Calculations on hcp Zn (P63/mmc) with GGA-PBEsol yield an average volume per atom of 14.2 Å³ per atom. In experiments on it, the volume is 15.21 Å³/atom (diffraction).
With GGA-PBEsol, we obtain for Ni1 O4 V1 (P2/c) (-0.75% uniaxial strain parallel to [010]) an average volume per atom of 9.1 Å³ per atom.